Computed values

We ran r2SCAN meta-GGA on manganese tetraboride (No. 71) and found that its magnetic moment is 0.13 μ_B/atom.
We ran DFT (PBEsol) on Fe3Ni2 (No. 123) (-0.8% uniaxial strain along [100]) and found that its magnetic moment is 1.68 μ_B/atom. In experiments on unstrained Fe0.6Ni0.4 (alloy, Fm-3m), the saturation moment per atom is 1.8 μB (experimental value quoted from Swartzendruber et al.).
We ran DFT-LDA on UFeGa5 (I4/mmm) (remark: doubtful: the cells may differ in a second way, such as a distortion that only some of them made, so their differences needn't come from the stated change) and found that its magnetic moment is 0.01 μ_B/atom.
We ran DFT (PBEsol) on Ca2FeO3Cl (No. 129) and found that its magnetic moment is 0.59 μ_B/atom.
When VAu3 (P63/mmc) is calculated with MN15-L, the magnetic moment is 0.00 μ_B/atom.
We ran HSE06 hybrid DFT on CrRuP (No. 62) (+1.6% biaxial strain in the (001) plane) and found that its magnetic moment is 0.00 μ_B/atom.
When TiNiCo6 (No. 139) is calculated with r2SCAN meta-GGA (remark: doubtful), the magnetic moment is 1.15 μ_B/atom.
When CrAs2 (Pnnm) (spins parallel) is calculated with HSE06 hybrid DFT, the magnetic moment is 0.67 μ_B/atom.
When Fe2RuNi2Cu (No. 5) (spins parallel) is calculated with DFT (PBEsol), the magnetic moment is 0.77 μ_B/atom.
When UPSe (No. 129) (+2.4% uniaxial strain along [001]) is calculated with r2SCAN meta-GGA, the magnetic moment is 0.84 μ_B/atom. When unstrained UPSe (I4/mmm) is measured, the saturation moment per atom is 0.3433 μB (5 K, spontaneous moment from easy-axis magnetisation).
We ran HSE06 hybrid DFT on Gd2AgPtAl8Ge4 (No. 12) and found that its magnetic moment is 0.89 μ_B/atom.
We ran DFT-LDA on Fe2CoB2 (No. 71) and found that its magnetic moment is 0.70 μ_B/atom.
We ran HSE03 on USn (No. 221) and found that its magnetic moment is 1.75 μ_B/atom.
When Co5Si (No. 164) is calculated with r2SCAN meta-GGA, the magnetic moment is 1.41 μ_B/atom.
We ran N12 on In2MnZnF6 (Fm-3m) (-2% uniaxial strain along [110]) and found that its magnetic moment is 0.50 μ_B/atom.
When V2Sn3Se10 (No. 164) (at 2 GPa) is calculated with r2SCAN meta-GGA, the magnetic moment is 0.15 μ_B/atom.
We ran DFT (PBEsol) on NbCo3 (No. 139) (at 1.5 GPa) and found that its magnetic moment is 0.46 μ_B/atom. In the lab, NbCo3 (C15, Fd-3m) at ambient pressure shows a saturation moment per atom of 0.128 μB.
When UCu2P2 (P-3m1) (+2.25% biaxial strain in the (10-10) plane) is calculated with HISS, the magnetic moment is 0.40 μ_B/atom.
We ran r2SCAN meta-GGA on Fe6SnGe (No. 123) and found that its magnetic moment is 1.98 μ_B/atom.
When TiCo2Sn (No. 123) is calculated with DFT (PBEsol), the magnetic moment is 0.36 μ_B/atom. In the lab, TiCo2Sn (Fm-3m) shows a saturation moment per atom of 0.5275 μB.
We ran PBE0 on TlCrO2Cl2 (No. 25) (spins alternating (010) planes) and found that its magnetic moment is 0.00 μ_B/atom.
When Mn4FePtNi4 (No. 99) is calculated with DFT (PBEsol), the magnetic moment is 1.95 μ_B/atom.
We ran DFT (PBEsol) on H4MnSb3NS6 (No. 146) and found that its magnetic moment is 0.33 μ_B/atom.
When U3As4 (No. 220) is calculated with HSEsol, the magnetic moment is 0.86 μ_B/atom. In the lab, it shows a saturation moment per atom of 0.733 μB (Th3P4 type).